monoclinic BaSn₃O₄ (space group Cm); HSE06@PBE; computed electronic band gap 1.4 eV
triclinic Ta₂NbWO₈ (space group P1̄); r2SCAN (remark: doubtful: it includes the strain energy of another functional's geometry); E_f -2.6 eV atom⁻¹
alpha-silicon nitride; mBJ; computed electronic band gap 6.1 eV [experiment: optical gap 5.6 eV (powder, diffuse reflectance edge)]
orthorhombic BaZrPb₂Se₇ (space group Imma); B3LYP; computed electronic band gap 0.8 eV
cubic Sn₅Si₃ (space group P4̄3m); GFN1-xTB (tight binding); mean atomic volume 29 Å³/atom
orthorhombic zinc metastannate (space group Pnma); r2SCAN; relative energy E_rel (reference: P2/c structure) -117.7 meV/atom
zincblende cadmium selenide (space group F4̄3m); WC; mean atomic volume 28 Å³/atom [experiment: CdSe (P63mc): volume 28.05 Å³/atom (diffraction)]
hexagonal Y₂VN₂O₂ (space group P6̄m2), P = 2.5 GPa; HSE06; computed electronic band gap 0.0 eV
monoclinic TaPtS₄ (space group P2/m), P = 3 GPa; LDA (VWN); density of states within about 0.2 eV of the Fermi energy 0.568 states/eV per atom
cubic SiSn (space group Pm3̄m); SevenNet-l3i5 (machine-learned potential); E_f 0.4 eV atom⁻¹
trigonal GeScSb₃Te₇ (space group P3m1); rev-vdW-DF2; mean atomic volume 31 Å³/atom
Ge5SnN8 (space group Pm), +0.5% biaxial strain in the (100) plane; PBE; mean atomic volume 13 Å³/atom